rocksalt InTe, ε_biax = -1% in the (111) plane by PBEsol => basal-plane resistivity scaling figure of merit (ρ0λ) 11.79 10⁻¹⁶ Ω m², c-axis resistivity–mean free path product 11.23 10⁻¹⁶ Ω m², ⟨σ∥⟩ (tension positive) -0.639 GPa
211 MAX phase Nb2AlC, ε_biax = -1.5% in the (10-10) plane by PBEsol => mean density of states in a window of roughly ±0.2 eV centred on EF 0.390 states/eV per atom, E_strained − E_unstrained 7.789 meV atom⁻¹, ⟨σ∥⟩ (tension positive) -5.848 GPa
Co2P (Fm-3m) by PBEsol => cell volume per atom 11.0 Å³/atom [experiment: Co2P (Pnma): volume 10.92 Å³/atom (diffraction)]
TiTaCu2 (Fm-3m) by PBEsol => lowest zone-center optical phonon frequency (negative if imaginary) 126.8 cm^-1
Mo3Au (Fm-3m) by MACE-MPA-0 (machine-learned potential) => cell volume per atom 16.4 Å³/atom
GaAl2P2As (P3m1) by PBEsol => lowest zone-center optical phonon frequency (negative if imaginary) 68.82 cm^-1, average lattice thermal conductivity at 300 K 36.57 W/(m·K), κL perpendicular to c at 300 K 41.98 W/(m·K), phonon thermal conductivity along the c-axis at 300 K 25.75 W/(m·K), isotopically pure lattice thermal conductivity κ_pure at 300 K, averaged over x, y and z 37.01 W/(m·K)
CaS (Fm-3m), keeping the SrS lattice by GW (G0W0 from LDA) => theoretical minimum direct energy gap 4.668 eV [experiment: unstrained CaS (Fm-3m): smallest direct gap 5.3 eV]
c-Si by PBEsol (remark: without LO-TO splitting) => highest-frequency Γ mode without LO–TO splitting 509 cm^-1 [experiment: highest zone-centre phonon 519.5 cm⁻¹ (diamond, Raman)]
TiVRu2 (Fm-3m) by PBE (remark: doubtful) => mean density of states in a window of roughly ±0.4 eV centred on EF 0.950 states/eV per atom
NaMgGe (P4/nmm) by PBEsol (remark: without LO-TO splitting) => highest-frequency Γ mode without LO–TO splitting 283 cm^-1
β-cristobalite-like CO2 by PBEsol => cell volume per atom 7.6 Å³/atom [experiment: CO2 (Pa-3): volume 14.82 Å³/atom (150 K, diffraction)]
scheelite-type BaMoO4 (I4_1/a), at 12 gigapascals by PET-OMAD-S (machine-learned potential) => second-order elastic constant C44 29.34 GPa, Voigt-Reuss-Hill Poisson ratio ν_VRH 0.402, vL (polycrystal) 4.968 km s⁻¹, polycrystalline shear wave velocity 2.014 km s⁻¹, θD from elastic constants 280.2 K [experiment: BaMoO4 (I41/a) at ambient pressure: Debye temperature 295 K (calorimetric, relaxation calorimetry at very low temperatures)]